Calculated properties

| formula | symmetry | measured | method | theoretical band gap [eV] |
|---|---|---|---|---|
| GeSe2 (germanium diselenide) | I-42d, tetragonal | GeSe2 (amorphous): optical gap 2.18 eV (298 K, Tauc gap) | HSE06 hybrid DFT | 2.56 |
| rutile-type manganese(II) fluoride | - | band gap 9.0 eV (rutile) | HSE06 hybrid DFT | 4.83 |
| Ag2GeMgS4 | I-4, tetragonal | - | HSE06 hybrid DFT | 2.43 |
| sulvanite-type copper vanadium selenide | - | - | HSE06 hybrid DFT | 1.72 |
| Ni3P4Sc2 | P-4m2, tetragonal | - | r2SCAN meta-GGA | 0.00 |
| wurtzite-derived Mg2N3P | - | band gap 5.0 eV (powder, diffuse reflectance) | HSE06 hybrid DFT | 5.09 |
| LaRhO3 | Pnma | band gap 1.6 eV | r²SCANh | 1.73 |
| CdZn2S3 | Cc | - | DD-RSH-CAM with spin-orbit coupling | 3.44 |